Simulation summary

Crystal & Space group & Case & observed & Functional & Remark & Average volume per atom [Å3/atom] \\
\hline
Hf$_2$AlSi$_2$ & Immm, #71 & - & - & DFT (PBEsol) & - & 16.4 \\
CoNiPt$_2$ & P$\bar{6}$m2, #187 & - & - & DFT (PBEsol) & - & 13.1 \\
Li$_2$InScSSe$_3$ & P1, #1 & - & - & hybrid DFT (HSE06) & - & 25.5 \\
CaLaNi2Si4 & Amm2 & - & - & hybrid DFT (HSE06) & - & 17.3 \\
Bi$_2$SO$_5$ & P1, #1 & at 7.5 gigapascals & - & DFT (PBEsol) & - & 12.6 \\
AgInOS & P2$_1$/c, #14 & - & - & DFT (PBEsol) & - & 19.1 \\
Sc4Pd5In & P4/mmm & - & - & SevenNet-l3i5 (machine-learned potential) & - & 18.3 \\
Hf$_2$TaMoS$_8$ & P3m1, #156 & - & - & r2SCAN+rVV10 & - & 20.4 \\
CsBrF$_6$ & R$\bar{3}$m, #166 & - & CsBrF6 (R-3): volume = 17.48 Å³/atom (diffraction) & DFT (PBEsol) & doubtful & 18.8 \\
Ge$_2$ZrSnO$_6$ & Pm, #6 & - & - & MS1 & - & 14.2 \\
Ta2Se3 & P21/m & -0.75% biaxial strain in the (100) plane & - & hybrid DFT (HSE06) & - & 19.8 \\
Cs$_2$MgBr$_2$Cl$_2$ & I4/mmm, #139 & - & - & DFT (LDA) & - & 30.2 \\
GeSi$_6$C$_3$ & R3m, #160 & at 4.5 gigapascals & - & rev-vdW-DF2 & - & 13.3 \\
Pb$_3$MgS$_4$ & P4/mmm, #123 & biaxial ε$_∥$ = +3%, (001) plane & - & DFT (r2SCAN) & - & 26.2 \\
YRu$_4$Si$_6$ & I$\bar{4}$2m, #121 & -4.5% uniaxial strain parallel to [110] & - & MACE-MPA-0 (machine-learned potential) & - & 16.4 \\
Ti$_5$Ta & Amm2, #38 & - & - & PET-OMat-S (machine-learned potential) & - & 17.5 \\